Crystal  Symmetry  Theory  Remark  Result  lab value
Fe₃Nb₂Ge  P6₃/mmc, hexagonal  r2SCAN  -  unscreened plasma energy of free electrons 1.97 eV; lowest plasmon 20.17 eV; sunlight absorbed by an opaque piece 40 %; daylight through a 10 nm film 18 %; width of hyperbolic range 0.00 eV; mean interband ε2 from 800 to 2500 nm 52  -
C₁₉H₁₃BrOS  P-1, triclinic  r2SCAN+rVV10  -  hole mass (at 16° from [10−1]) 8.0 m_e; hole mass (at 19° from the normal to the bc plane) 15 m_e; hole mass (at 19° from b) 18 m_e  -
CrW₄Nb₃  P4/mmm, tetragonal  r2SCAN  -  interband ε2 (3 eV) 20; interband ε2 (5 eV) 23  -
Pt₂HfSc₂  P4/mbm, tetragonal  r2SCAN  -  volume 19.5 Å³ per atom  -
Cr₂CdSe₃S  Imm2, orthorhombic  r2SCAN  -  mean electron effective mass 0.62 electron masses  -
PtIrGe₂  Pmc2₁, orthorhombic  r2SCAN  -  colour CIELAB (L*) 75; colour CIELAB (a*) -1; colour CIELAB (b*) 0.00; colour CIELAB (C*) 1  -
Cs3UCl8  P63mc  r2SCAN+U  -  site moments (U) 1.11 μB  -
Zn₄Fe  I4/m, tetragonal  r2SCAN  -  volume 13.4 Å³ per atom  -
ZnP₂  Pna2₁, orthorhombic  HSE06  -  theoretical band gap 2.17 eV  ZnP2 (P41212): band gap 2.14 eV (300 K, indirect absorption edge)
BiLiFr₂Br₆  Fm-3m, cubic  r2SCAN+rVV10  -  mean Bader basin volume (Fr) 43.1 Å³; mean Bader basin volume (Li) 3.9 Å³; mean Bader basin volume (Bi) 21.2 Å³; mean Bader basin volume (Br) 38.8 Å³  -
LaNi4Al  Cmmm  r2SCAN  -  nearest neighbours (Ni–Al) 2.47 Å; nearest neighbours (La–Ni) 2.80 Å  -
Cu₁₀MgO₂₆P₆  P-1, triclinic  r2SCAN shifted to the HSE06 gap  -  refractive index at long wavelengths 1.81; electronic permittivity 3.29; refractive index at 589 nm 1.86; birefringence at long wavelengths 0.130; birefringence at 589 nm 0.147; Abbe number 21  -
Nb₃Cl₇  Cmce, orthorhombic  r2SCAN  -  distance to the next valence band 0.00 eV  -
In₄Sc₅  P6₃/mcm, hexagonal  r2SCAN  -  magnetisation 0.054 T; spin polarisation at Fermi level 18 %  -
AuBiOS  P2₁, monoclinic  r2SCAN  -  elastic constant (C46) -2.7 GPa  -
ErFe4Ge2  Pnnm  r2SCAN  -  mean Bader basin volume (Er) 15.3 Å³; mean Bader basin volume (Fe) 12.9 Å³; mean Bader basin volume (Ge) 18.4 Å³  -
BiHf  Pmmn, orthorhombic  r2SCAN+rVV10  -  mean Bader charge (Hf) 0.81 e; mean Bader charge (Bi) -0.81 e  -
InZnIrRh  F-43m, cubic  r2SCAN  -  colour CIELAB (L*) 77; colour CIELAB (a*) -2; colour CIELAB (b*) 2; colour CIELAB (C*) 3  -
Zn₂Pt₂NiTi₂Mg  P-4m2, tetragonal  r2SCAN  -  net magnetic moment 0.00 μB per atom  -
Tl₃Ho  Pm-3m, cubic  r2SCAN  metallic, and in good metals electrons carry most of the heat  bulk over shear modulus 3.24; longitudinal sound speed 2.52 km/s; transverse sound speed 1.18 km/s; mean sound speed 1.33 km/s; Debye temperature 133 K; minimum lattice thermal conductivity 0.31 W/(m K)  -
Sr4IrGa3  Pmm2  r2SCAN  -  mean interband ε2 from 800 to 2500 nm 26  -
AlAgBa  P2₁/c, monoclinic  r2SCAN  -  colour CIELAB (L*) 78; colour CIELAB (a*) -3; colour CIELAB (b*) 9; colour CIELAB (C*) 9  -
LiBaPuTe3  Cmcm  r2SCAN+rVV10 shifted to the HSE06 gap  -  refractive index at long wavelengths 2.51; electronic permittivity 6.29; refractive index at 589 nm 2.73; birefringence at long wavelengths 0.133; birefringence at 589 nm 0.219; onset of direct absorption at 1 per μm 2.27 eV  -
C₁₄H₁₄Cl₂HgN₂O  P-1, triclinic  r2SCAN+rVV10  -  electrons per atom (filled shells, N 2p) 3.6; band centre from the valence band top (filled shells, N 2p) -4.80 eV; electrons per atom (filled shells, H 1s) 0.7; band centre from the valence band top (filled shells, H 1s) -5.59 eV; electrons per atom (filled shells, Hg 5d) 9.9; band centre from the valence band top (filled shells, Hg 5d) -5.71 eV  -
VF₅  Pnma, orthorhombic  r2SCAN+rVV10 shifted to the HSE06 gap  -  refractive index at 589 nm (along a) 1.75; refractive index at 589 nm (along b) 1.83; refractive index at 589 nm (along c) 1.68  -
RhPd₃Bi₂O₈  P-1, triclinic  r2SCAN  -  bulk modulus 114 GPa  -
Zn₂Ba  C2/m, monoclinic  r2SCAN  -  field gradient Vzz (Ba) -6.36 ×10²¹ V/m²; field gradient's asymmetry (Ba) 0.44; quadrupole coupling size (Ba) 36.3 MHz; highest NQR line (Ba) 18.7 MHz  -
SnSrTe₂  R-3m, rhombohedral  r2SCAN+rVV10  -  electron mass (in the ab plane) 0.20 m_e; electron mass (along c) 1.5 m_e  -
PbTi(PO4)2  C2/c  r2SCAN  -  electron density of states mass 7.9 m_e; effective density of conduction states at 300 K 5.6e+20 per cm³; distance to the next conduction band 0.00 eV; hole mass 3.7 m_e; hole density of states mass 4.9 m_e; effective density of valence states at 300 K 2.7e+20 per cm³  -
Zn₅Hf₄Y  P4/mmm, tetragonal  r2SCAN  -  interband ε2 (0.5 eV) 43; interband ε2 (0.75 eV) 27; interband ε2 (1 eV) 28; interband ε2 (1.25 eV) 28; interband ε2 (1.5 eV) 26; interband ε2 (2 eV) 26  -
Al₂ZnPt₄La  R-3m, rhombohedral  r2SCAN  -  plasma frequency 4.91 eV; rms Fermi velocity 6.70 ×10⁵ m/s; resistivity times mean free path 14.9 ×10⁻¹⁶ Ω m²; lowest plasma frequency 3.33 eV; highest plasma frequency 5.54 eV; resistivity times mean free path along best axis 12.0 ×10⁻¹⁶ Ω m²  -
InNi₂Lu₂  P4/mbm, tetragonal  r2SCAN  -  width of hyperbolic range 0.00 eV; mean interband ε2 from 800 to 2500 nm 43  -